Simulation summary

As measured, O3SnSr (Pnma) at ambient pressure has a volume of 13.07 Å³/atom (diffraction).
Q: What does MACE-MPA-0 (machine-learned potential) give for O3SnSr (space group Imma) (P = 7.5 GPa)?
A: The atomic volume is 13.1 A^3/atom.

Task: estimate the PBEsol result for IrNiSi4 (space group R-3m) (P = 2.5 GPa).
Answer: atomic volume 14.0 A^3/atom

Q: What does PBE give for Al2N4ScY (space group Pmm2) (biaxially strained by -2.25% in the (100) plane)?
A: The atomic volume is 10.6 A^3/atom.

Task: estimate the PBE result for CoMnRu2 (space group Imm2).
Answer: atomic volume 12.8 A^3/atom

In the lab, unstrained FeSe (P4/nmm) shows a volume of 19.66 Å³/atom (295 K, diffraction).
Task: estimate the rev-vdW-DF2 result for FeSe (space group P4/nmm) (-0.5% biaxial strain in the (001) plane) (remark: doubtful).
Answer: atomic volume 18.1 A^3/atom

As measured, InN (P63mc) has a volume of 15.39 Å³/atom (diffraction).
Task: estimate the PBE+rVV10L result for rock-salt InN.
Answer: atomic volume 12.9 A^3/atom

Task: estimate the PBEsol result for SiSn (space group P63mc) ([1-100] axis strained uniaxially by +2%).
Answer: atomic volume 27.2 A^3/atom

Q: What does PBE+U give for CoNbO8Sr4 (space group Cmmm)?
A: The atomic volume is 13.9 A^3/atom.

Measurements on ClLi (Fm-3m) find a volume of 17.00 Å³/atom (diffraction).
Task: estimate the CHGNet 0.3.0 (machine-learned potential) result for rock-salt ClLi.
Answer: atomic volume 17.0 A^3/atom

Q: What does PBEsol give for AsNi2P (space group C2/m) (biaxially strained by +2.4% in the (100) plane)?
A: The atomic volume is 13.3 A^3/atom.

Q: What does PBEsol give for Al2BiO6Ru (space group R3)?
A: The atomic volume is 10.4 A^3/atom.

Measurements on unstrained O3SiZn (C2/c) find a volume of 11.05 Å³/atom (diffraction).
Q: What does PBE give for O3SiZn (space group C2/m) (biaxially strained by -1.6% in the (010) plane)?
A: The atomic volume is 9.6 A^3/atom.